- CdCl2-type nickelous chloride in R$\bar{3}$m, (0001)-plane biaxial strain: -3%: r2SCAN largest spin moment on one atom 1.546 μB; vs measured: unstrained NiCl2 (R-3m): ordered moment = 2.11 μB (for Ni)
- Mg$_{3}$NiGa$_{9}$Si$_{5}$ in P$\bar{6}$2m: PBE largest spin moment on one atom 0.000 μB